Calculated properties

Q: What does r2SCAN give for cubic strontium ferrate(IV)?
A: The largest atom-resolved magnetic moment is 3.21 μB, the saturation magnetic polarisation J_s is 0.82 T, the unsigned degree of spin polarisation at E_F is 13 % and the energy by which FM order is favored over the best competing order is 7 meV per magnetic atom.
Measurements on it find an ordered moment of 2.7 μB (perovskite, for Fe, 77 K, helical spin structure) and a saturation moment per atom of 0.7 μB (in a saturating field, 4 K, pulsed-field magnetization along [111]).

Task: estimate the r2SCAN result for MnSbTe [#198].
Answer: largest atom-resolved magnetic moment 4.13 μB, saturation magnetic polarisation J_s 0.59 T, unsigned degree of spin polarisation at E_F 100 % and energy by which FM order is favored over the best competing order 176.7 meV per magnetic atom

Task: estimate the r2SCAN result for Mn8Co3Pt5 [Pm-3m].
Answer: largest atom-resolved magnetic moment 3.76 μB, saturation magnetic polarisation J_s 1.95 T, unsigned degree of spin polarisation at E_F 76 % and energy by which FM order is favored over the best competing order 109 meV per magnetic atom

Task: estimate the r2SCAN+U+rVV10 result for Tl3FeCl5 [#97].
Answer: largest atom-resolved magnetic moment 3.49 μB, saturation magnetic polarisation J_s 0.00 T and energy by which FM order is favored over the best competing order -1 meV per magnetic atom

Task: estimate the r2SCAN result for Li3Mn2Nb3O12 [#146] (remark: the magnetic order is undecided).
Answer: largest atom-resolved magnetic moment 4.00 μB, saturation magnetic polarisation J_s 0.11 T and energy by which FM order is favored over the best competing order -42 meV per magnetic atom

Q: What does r2SCAN+U give for KU2O6 [#139] (remark: the magnetic order is undecided)?
A: The largest atom-resolved magnetic moment is 0.88 μB and the saturation magnetic polarisation J_s is 0.08 T.

Q: What does r2SCAN+U give for CuNi(SeO3)2 [P21/c]?
A: The largest atom-resolved magnetic moment is 1.68 μB, the saturation magnetic polarisation J_s is 0.10 T and the energy by which FM order is favored over the best competing order is -12.5 meV per magnetic atom.

Q: What does r2SCAN give for TiFeCo4Ge2 [#123]?
A: The largest atom-resolved magnetic moment is 3.12 μB, the saturation magnetic polarisation J_s is 0.98 T, the unsigned degree of spin polarisation at E_F is 100 % and the energy by which FM order is favored over the best competing order is 11 meV per magnetic atom.

Task: estimate the r2SCAN+U result for CrRuO4 [#11].
Answer: largest atom-resolved magnetic moment 2.11 μB, saturation magnetic polarisation J_s 0.00 T and unsigned degree of spin polarisation at E_F 0.0 %

Task: estimate the r2SCAN+U+rVV10 result for NiMn2Cl6 [#58].
Answer: largest atom-resolved magnetic moment 4.46 μB, saturation magnetic polarisation J_s 0.00 T and energy by which FM order is favored over the best competing order -42 meV per magnetic atom

Q: What does r2SCAN give for Hf2NiBe3 [#166]?
A: The largest atom-resolved magnetic moment is 0.18 μB, the saturation magnetic polarisation J_s is 0.10 T, the unsigned degree of spin polarisation at E_F is 29 % and the energy by which FM order is favored over the best competing order is 3.1 meV per magnetic atom.

Q: What does PBE give for MgMnNiGa [#216]?
A: The largest atom-resolved magnetic moment is 3.47 μB, the saturation magnetic polarisation J_s is 0.79 T, the unsigned degree of spin polarisation at E_F is 36 % and the energy by which FM order is favored over the best competing order is 61 meV per magnetic atom.

Q: What does r2SCAN+U give for Fe8Si3O16 [Cm]?
A: The largest atom-resolved magnetic moment is 3.85 μB, the saturation magnetic polarisation J_s is 0.33 T and the energy by which FM order is favored over the best competing order is -84 meV per magnetic atom.

Task: estimate the r2SCAN result for Mn2O2F [#74].
Answer: largest atom-resolved magnetic moment 3.95 μB, saturation magnetic polarisation J_s 0.16 T, unsigned degree of spin polarisation at E_F 22 % and energy by which FM order is favored over the best competing order -44 meV per magnetic atom

Q: What does r2SCAN give for NH4VHCl2 [P21/m]?
A: The largest atom-resolved magnetic moment is 1.82 μB, the saturation magnetic polarisation J_s is 0.00 T and the energy by which FM order is favored over the best competing order is -250 meV per magnetic atom.

Task: estimate the r2SCAN+U+rVV10 result for NaVCl3 [#63].
Answer: largest atom-resolved magnetic moment 2.42 μB, saturation magnetic polarisation J_s 0.00 T and energy by which FM order is favored over the best competing order -130 meV per magnetic atom